| Formula | Space group | Case | Functional | V/N [Å³ per atom] | observed |
|---|---|---|---|---|---|
| As1 Ga1 | - | - | Tersoff (force field) | 22.6 | volume 22.59 Å³/atom (diffraction) |
| Al2 Ca1 Si2 | P-3m1, no. 164 | - | WC | 20.8 | volume 21.11 Å³/atom (diffraction) |
| beta-tin-type InSb | I-4m2, no. 119 | -0.5% (001) biaxial strain | PET-OMAD-S (machine-learned potential) | 26.5 | unstrained InSb (F-43m): volume 34.12 Å³/atom (diffraction) |
| ordered Hg0.5Zn0.5Te | P2, no. 3 | - | MACE-MPA-0 (machine-learned potential) | 29.5 | - |
| skutterudite CoP3 | - | +1.5% (111) biaxial strain | PET-MAD-S 1.6 (machine-learned potential) | 14.7 | unstrained CoP3 (Im-3): volume 14.33 Å³/atom (diffraction) |
| Mo1 Ru1 Si1 | F-43m, no. 216 | - | r2SCAN+rVV10 | 16.0 | - |
| Ca3Pb | Pm-3m | -2% biaxial strain in the (110) plane | PET-OMat-S (machine-learned potential) | 32.0 | - |
| Li4NiHg2Sn | R3m | +0.8% uniaxial strain along [0001] | r²SCAN | 16.5 | - |
| ordered InP0.5As0.5 | Cm, no. 8 | uniaxial strain ε = -2% along [100] | MACE-MPA-0 (machine-learned potential) | 27.9 | - |
| Ba1 C1 Co2 O1 | Fmmm, no. 69 | - | PET-OMat-S (machine-learned potential) | 17.5 | - |
| Co2 Ni2 Sr3 Zr3 | Cm, no. 8 | +0.5% (100) biaxial strain | PET-OMat-S (machine-learned potential) | 23.9 | - |
| Bi2 Ge1 S7 Sb2 | P3m1, no. 156 | - | rVV10 | 25.2 | - |
| Pd1 Sn1 | Pnma, no. 62 | +0.5% (010) biaxial strain | RPBE | 20.7 | unstrained Pd1 Sn1 (Pnma): volume 18.74 Å³/atom (diffraction) |
| Cu1 Pt1 | P3m1, no. 156 | +1.5% (0001) biaxial strain | DFT-LDA | 13.4 | - |
| antifluorite K2O | Fm-3m | - | GGA-PBEsol | 21.3 | volume 22.22 Å³/atom (diffraction) |
| Ga4 N3 P1 | P-6m2, no. 187 | - | PBE+D3(BJ) | 17.6 | - |
| ordered Sn2.25Si0.75O4 | C222, no. 21 | - | GGA-PBEsol | 14.3 | - |
| AlBSb2 | R3m | - | GGA-PBE | 24.2 | - |
| F4 Mg1 Pd1 | Cmmm, no. 65 | - | MACE-MPA-0 (machine-learned potential) | 13.0 | - |
| Hf1 Nb2 O6 | P42/mnm, no. 136 | - | PET-OMat-S (machine-learned potential) | 12.5 | - |
| Pd1 Pt1 Se4 | P21/c, no. 14 | uniaxial strain ε = +0.8% along [001] | GGA-PBEsol | 21.8 | - |
| cubic BaTiO3 | - | -1.5% (001) biaxial strain | GGA-PBEsol | 12.4 | unstrained BaTiO3 (Pm-3m): volume 12.86 Å³/atom (diffraction) |
| α-cristobalite SiO2 | P41212 | - | PW91 | 15.6 | volume 14.27 Å³/atom (296 K, diffraction) |
| Al3 As6 Ga4 P1 | I-4m2, no. 119 | - | MACE-MPA-0 (machine-learned potential) | 23.1 | - |